{"compound": "AgSc4Zr", "space_group": "P4/mmm", "system": "+0.8% biaxial strain in the (001) plane", "method": "mBEEF", "density of states within about 0.2 eV of the Fermi level [states/eV per atom]": 1.323}
{"compound": "CuNbO3", "space_group": "C2/m", "method": "HSE06", "computed band gap [eV]": 2.23, "expt.": "band gap 2.0 eV"}
{"compound": "NSc2YZn", "space_group": "P4/mmm", "method": "PBEsol+U+D3(BJ)", "elastic constant C33 [GPa]": 245.6, "elastic constant C44 [GPa]": 71.81, "Poisson's ratio (Hill average)": 0.220, "longitudinal speed of sound in a polycrystal [km/s]": 6.548, "transverse speed of sound in a polycrystal [km/s]": 3.922, "elastic Debye temperature [K]": 498.7}
{"compound": "Ga2MgS2Se2", "space_group": "P1", "method": "HSE06", "volume [Å³ per atom]": 24.1}